According to mBEEF, the strontium platinum phosphide SrPtP (space group No. 187) has an electronic density of states near the Fermi level (within about 0.2 eV) of 0.403 states/eV per atom and an avg. Fermi velocity v_F of 6.657 10⁵ m/s.
According to PET-MAD-S 1.6 (machine-learned potential), the calcium lanthanum silver fluoride Ca2LaAgF8 (space group No. 139) has a V/N of 14.6 Å³ per atom.
According to GGA-PBEsol, the sodium scandium telluride NaScTe2 (space group No. 166) has a stiffness matrix element C13 of 21.48 GPa, a stiffness matrix element C33 of 51.10 GPa, a stiffness matrix element C44 of 20.25 GPa, a Poisson's ratio ν_H in the Hill approximation of 0.252, a longitudinal acoustic velocity (polycrystalline average) of 3.639 km s⁻¹ and a transverse acoustic velocity v_T in polycrystalline form of 2.095 km s⁻¹.
According to r²SCAN, the barium yttrium sulfide BaY2S3 (space group No. 164) has an electronic density of states near the Fermi level (within about 0.2 eV) of 0.376 states/eV per atom, a polarization-averaged intraband plasma energy of 4.439 eV, an ab-plane unscreened plasma frequency of 4.730 eV, a c-axis Drude plasma frequency of 3.791 eV, a directionally averaged resistivity–mean free path product of 18.57 10⁻¹⁶ Ω m² and a product of resistivity and electron mean free path in the ab plane of 16.32 10⁻¹⁶ Ω m².
According to GGA-PBEsol, LaTaN2Te (space group No. 99) has a bulk modulus K of 109 GPa.
Experimentally, RhSi (P21/c) has a volume of 13.04 Å³/atom (diffraction). According to LDA, cubic rhodium silicide (space group No. 198) has a V/N of 12.5 Å³ per atom.
Experiment gives unstrained MnRh (tetragonal CuAu (L1_0) type, P4/mmm) an ordered moment of 2.3 μB (for Mn, 77 K, neutron diffraction). According to PBEsol+SOC, MnRh (space group Pm-3m) (+0.8% biaxial strain in the (110) plane) has an electronic density of states near the Fermi level (within about 0.2 eV) of 0.806 states/eV per atom, a largest atomic spin magnetic moment of 3.457 μB and a maximum absolute local orbital moment of 0.025 μB.
At the vdW-DF2 level, Rb2LiIrI2Br4 (space group C2/m) shows a V/N of 35.4 Å³ per atom.
At the MS-B86bl level, WRuIr2 (space group P4/mmm) shows a V/N of 14.2 Å³ per atom.
At the vdW-DF2 level, Sr2Al2Si2PN5 (space group No. 1) (remark: doubtful: it includes the strain energy of another functional's geometry) shows a ΔH_f of -1.27 eV/atom.
According to r²SCAN+rVV10, Pb3Zn3Te4Se2 (space group No. 1) (remark: doubtful) has an effective mass of electrons of 0.29 m0.
At the GGA-PBEsol level, Na2CdGeSe3S (space group Cm) shows a longitudinal acoustic velocity (polycrystalline average) of 3.156 km s⁻¹, a transverse acoustic velocity v_T in polycrystalline form of 1.641 km s⁻¹ and a Θ_D (elastic) of 192.5 K.